B3PW91 predicts that Cu6SnMoS8 (space group F-43m) (+3.6% shear strain between [110] and [001]) has a calculated energy band gap of 2.09 eV. Experimentally, MgSnO3 (phase not stated) has an optical gap of 3.38 eV (film, direct allowed, spray-deposited from 1:1 Mg:Sn solution, annealed at 500 C, Tauc plot). HSE06 hybrid DFT predicts that MgSnO3 (space group P4mm) (at the lattice parameters of MgTiO3) has a calculated energy band gap of 3.26 eV. CAM-B3LYP predicts that C16H11ClO (space group P1) (-1% biaxial strain in the (001) plane) has a calculated energy band gap of 5.77 eV. DFT (PBEsol) gives Mn3HgS4 (space group Pmm2) (at the lattice parameters of Cd3HgS4) a calculated energy band gap of 0.00 eV. B3PW91 predicts that GeAsS3 (space group C2/m) has a calculated energy band gap of 2.64 eV. DFT (PBEsol) predicts that Pb2CdSnTe4 (space group R-3m) (remark: doubtful: the gap is so narrow that the bands may be crossed or inverted) has a calculated energy band gap of 0.08 eV. TPSS predicts that Hf2CBi (space group P63/mmc) has a calculated energy band gap of 0.00 eV. Measurements on unstrained CdSe (hexagonal, P63mc) find a band gap of 1.74 eV. HSE06 hybrid DFT predicts that wurtzite CdSe (+2.4% [1-100] uniaxial strain) has a calculated energy band gap of 1.47 eV. PBEsol+DMFT gives Co3Pd4Ni (space group Pmm2) a calculated energy band gap of 0.00 eV. GW (G0W0 from r²SCAN) predicts that B8P6SbAs (space group Amm2) (-3.6% [001] uniaxial strain) has a calculated energy band gap of 1.27 eV. r²SCAN+rVV10 predicts that Sc2STe2 (space group R-3m) (remark: doubtful: the gap is so narrow that the bands may be crossed or inverted) has a calculated energy band gap of 0.12 eV. HSE06 hybrid DFT gives Ni5GaSe2 (space group I4/mmm) ((001)-plane biaxial strain: -3%, cell clamped out of plane) a calculated energy band gap of 0.00 eV. PBEsol+SOC predicts that CrVMoN3 (space group P3m1) (at the lattice parameters of CrVZrN3) (remark: doubtful) has a calculated energy band gap of 0.00 eV. EV93 gives MoTa2Nb4 (space group C2/m) a calculated energy band gap of 0.00 eV. rev-vdW-DF2 gives Ti3VS3Se5 (space group P3m1) (+3% [1-100] uniaxial strain) a calculated energy band gap of 0.00 eV. When ZnSb2O6 (P42/mnm) is measured, the band gap is 3.31 eV (single crystal, 295 K, UV-vis absorption edge). r2SCAN meta-GGA predicts that ZnSb2O6 (space group C2/m) has a calculated energy band gap of 1.37 eV.